Simulation summary

formula	symmetry	case	method	remark	V/N [Å³/atom]	measured
Cs4Sn4Br5Cl7	Pm	-	PET-OMAD-S+D3(BJ) (machine-learned potential)	-	30.7	-
KSbS2	C2/c, monoclinic	-	DFT-r2SCAN	-	29.8	-
W2Mo	Fmmm	-	DFT-PBEsol	-	15.6	-
Li2SnN2	P-3m1, trigonal	-	PET-MAD-S 1.6 (machine-learned potential)	-	9.9	-
Mg3Cd3Se2Te4	P3m1, trigonal	biaxially strained by -0.5% in the (0001) plane	DFT (LDA)	-	30.8	-
Sr2Fe2OS2Cl2	I4/mmm, tetragonal	ε_[001] = +1%, uniaxial	MACE-MPA-0 (machine-learned potential)	-	20.9	-
WTi3Si4	Pmm2, orthorhombic	-	DFT-r2SCAN	-	14.7	-
SrAuP	P-6m2, hexagonal	-	MS-PBEl	-	23.6	-
ordered In0.5Ga0.5As0.75Sb0.25	Amm2, orthorhombic	-	DFT-r2SCAN	-	27.1	-
BeCdHg2Te4	I-4, tetragonal	-	GAM	-	34.6	-
Rb2PdF5	P4/mmm	+1.2% biaxial strain in the (100) plane	DFT-PBEsol	-	19.6	-
cubic ZnO2	-	biaxially strained by +0.5% in the (110) plane	DFT-r2SCAN	-	9.7	-
Co2Al2Si	P-3m1, trigonal	-	DFT-r2SCAN	-	12.7	-
TaVNi2Al2	P-4m2, tetragonal	-	MACE-MPA-0 (machine-learned potential)	-	15.4	-
LiInSeS	I2_12_12_1, orthorhombic	-	DFT-HSE06	-	24.5	-
AgAlSe2	Pmn21	-	PET-MAD-S 1.6 (machine-learned potential)	-	24.9	AgAlSe2 (I-42d): volume 23.83 Å³/atom (diffraction)
YCu2Ge2	I4/mmm	-	LAK	-	17.3	-
SrAuIn2Ge	I4mm, tetragonal	ε_[110] = -0.5%, uniaxial	HSE03	-	24.8	-
Hf3PbC	Cmcm, orthorhombic	-	r2SCAN+rVV10	-	18.5	-
ScPdNi4	F-43m, cubic	ε_[110] = +1.5%, uniaxial	DFT-r2SCAN	-	12.6	-
LaMn2AlGaB	P4mm, tetragonal	-	SevenNet-0 (machine-learned potential)	-	15.9	-
w-BN	P6_3mc, hexagonal	ε_[11-20] = -1.2%, uniaxial	PET-MAD-S 1.6 (machine-learned potential)	-	5.8	unstrained BN (F-43m): volume 5.91 Å³/atom (diffraction)
BaS2	I4/mcm, tetragonal	biaxially strained by +0.5% in the (001) plane	PET-OMAD-S (machine-learned potential)	-	26.8	unstrained BaS2 (C2/c): volume 29.04 Å³/atom (diffraction)
ordered Mg0.5Hg0.5S0.25Se0.75	P3m1, trigonal	-	LDA+SOC	-	25.6	-
KNi2Se2	I4/mmm, tetragonal	under 4 GPa pressure	DFT-HSE06	doubtful: it relaxed to a cell whose proportions differ from the given one's by over 8%	18.6	KNi2Se2 (I4/mmm) at ambient pressure: volume 20.49 Å³/atom (diffraction)
AlGa3Te6	P1	-	DFT-r2SCAN	-	32.4	-
zinc-blende Si0.5Ge0.5	F-43m, cubic	-	DFT-PBEsol	-	21.2	-
ordered AlP0.25As0.75	P-4m2, tetragonal	-	GFN1-xTB (tight binding)	-	21.6	-
Cu2ZnSiS2Te2	C2, monoclinic	-	vdW-DF-C09	-	21.7	-
Be4Se3O	P-43m, cubic	ε_[110] = -2%, uniaxial	DFT (LDA)	-	13.3	-
BaAuSi2P3	P2_1/m, monoclinic	-	SevenNet-0 (machine-learned potential)	-	24.6	-
La2InGe	Fm-3m, cubic	-	DFT-PBEsol	-	27.4	-